## hexagonal cesium dichloroiodate (space group No. 194), in the RbICl<sub>2</sub> lattice
HSE06 results
calculated smallest valence-to-conduction band gap at the same k-point: 3.545 eV

## orthorhombic CNNb<sub>2</sub> (space group No. 44)
HSE06 results
calculated bandgap: 0.00 eV

## cubic ordered Mg<sub>0.75</sub>Zn<sub>0.25</sub>S (space group No. 215)
r2SCAN+D3(BJ)-ATM results
one-third of the trace of the high-frequency dielectric tensor: 4.135
n<sub>∞</sub> (orientational average): 2.034
optical anisotropy Δn (n<sub>e</sub> − n<sub>o</sub>): 0.000

## InAsO3 (space group R3m)
HSE06 results
calculated bandgap: 4.24 eV

## tetragonal Pd<sub>5</sub>Se<sub>2</sub>Sn (space group No. 139), (001) in-plane biaxial strain of -3%
r2SCAN+D3(BJ) results
average volume per atom: 17.3 Å³ per atom

## Lu3AlC2F4 (space group Cm)
r²SCAN results
remark: doubtful: two programs disagree under PBEsol
D<sub>calc</sub>: 8.166 g cm⁻³
unit cell dimension a: 14.10 Å
mean distance d<sub>avg</sub> of the 6 nearest atoms from the Al site: 2.312 Å

## BaBi2S6 (space group P-31m)
GW (G0W0 from HSE06) results
calculated bandgap: 1.33 eV

## orthorhombic Ba<sub>2</sub>O<sub>7</sub>Sb<sub>2</sub> (space group No. 74)
PBEsol results
remark: without LO-TO splitting
top zone-centre optical mode: 706 cm-1

## Ti3ZnAl3Si2 (space group P-62m), on the lattice of Sc3ZnAl3Si2
r²SCAN results
mean NN distance: 2.612 Å
mean distance d<sub>avg</sub> of the 11 nearest atoms from the Ti site: 2.951 Å

## rhombohedral PbS<sub>2</sub>Sr (space group No. 166)
LDA results
average volume per atom: 25.8 Å³ per atom

## trigonal S<sub>5</sub>SeSn<sub>2</sub>Zr (space group No. 156), (0001) in-plane biaxial strain of +0.8%
PET-OMat-S+D3(BJ) (machine-learned potential) results
energy relative to the unstrained structure: 1.348 meV per atom
average of the two in-plane principal stresses (tension taken as positive): 1.176 GPa

## NbO (space group Pm-3m), at 5 GPa
PET-OMAD-S (machine-learned potential) results
average volume per atom: 12.0 Å³ per atom
lab value: NbO (Pm-3m) at ambient pressure: volume = 12.44 Å³/atom (diffraction)

## orthorhombic AgAuCuTe<sub>4</sub>V (space group No. 16)
HISS results
remark: doubtful: the k-points may have missed a band edge, or a crossing of bands
effective mass of electrons: 1.20 m₀

## cubic Co<sub>7</sub>Ir (space group No. 225), in the IrRh<sub>7</sub> lattice
PBEsol results
magnetic moment: 1.70 Bohr magnetons per atom

## Mo2RuNi (space group Cmmm)
r²SCAN results
D<sub>calc</sub>: 10.57 g cm⁻³
mean NN distance: 2.676 Å
unit cell dimension a: 5.352 Å
unit cell dimension b: 7.554 Å
unit-cell parameter c: 2.732 Å
shortest interatomic distance involving Ru: 2.676 Å

## monoclinic Pb<sub>2</sub>Se<sub>4</sub>SnZn (space group No. 6)
MACE-MPA-0 (machine-learned potential) results
formation energy: -0.46 eV per atom

## tetragonal Cu<sub>3</sub>S<sub>4</sub>Ti (space group No. 121)
PBEsol results
remark: doubtful
resistivity ρ at 300 K: 520.6 μΩ·cm

## monoclinic LiLu<sub>2</sub>O<sub>6</sub>Ru (space group No. 14)
HSE06 results
remark: doubtful: differences from other cells or methods may come from unequal k-meshes, smearings or other settings
maximum local spin moment: 1.836 μ_B

## tetragonal BGa<sub>2</sub>In<sub>2</sub>Sb<sub>5</sub> (space group No. 119)
WC results
average DOS within approximately ±0.2 eV of the Fermi level: 0.077 states/eV per atom

## rhombohedral ordered AlAs<sub>0.5</sub>P<sub>0.5</sub> (space group No. 160)
LDA results
effective mass of electrons: 0.32 m₀

## trigonal lead(II) metavanadate (space group No. 162)
HSE06 results
calculated bandgap: 1.29 eV
lab value: PbV2O6 (Pnma): band gap = 2.6 eV

## monoclinic trihafnium tetranitride (space group No. 12), (001) in-plane biaxial strain of -2.25%
PBEsol results
remark: without LO-TO splitting
top zone-centre optical mode: 766 cm-1

## ZnAl2SnO6 (space group R3)
LDA results
calculated smallest valence-to-conduction band gap at the same k-point: 2.736 eV

## trigonal ordered TaSnS<sub>3.5</sub>Se<sub>0.5</sub> (space group No. 156)
r2SCAN+rVV10 results
lowest zone-center optical phonon frequency (negative if imaginary): 17.48 cm-1

## monoclinic C<sub>4</sub>Mo<sub>3</sub>Zr<sub>3</sub> (space group No. 5)
PET-OMAD-S (machine-learned potential) results
remark: without LO-TO splitting
top zone-centre optical mode: 713 cm-1

## MgCdSc8Zr2 (space group I4/mmm)
r²SCAN results
average volume per atom: 23.7 Å³ per atom

## tetragonal AgCdSn (space group No. 107)
LDA results
remark: doubtful
mean carrier speed at the Fermi energy: 10.94 10⁵ m/s

## tetragonal ordered LiCl<sub>0.5</sub>Br<sub>0.5</sub> (space group No. 122)
r²SCAN results
formation energy: -1.95 eV per atom

## BaGeF (space group R-3m)
PBEsol results
average volume per atom: 23.2 Å³ per atom

## rhombohedral ordered Mg<sub>0.75</sub>Cd<sub>0.25</sub>O (space group No. 166)
rSCAN results
effective mass of electrons: 0.40 m₀

## orthorhombic Ag<sub>3</sub>La<sub>2</sub>Pt<sub>4</sub>Zn (space group No. 21)
PBEsol results
average volume per atom: 19.8 Å³ per atom

## wurtzite AlN (space group P63mc), +2.25% shear strain between [0001] and [11-20]
PBEsol results
ε<sub>s</sub>: 8.6
lab value: unstrained AlN (2H, P63mc): static permittivity = 8.5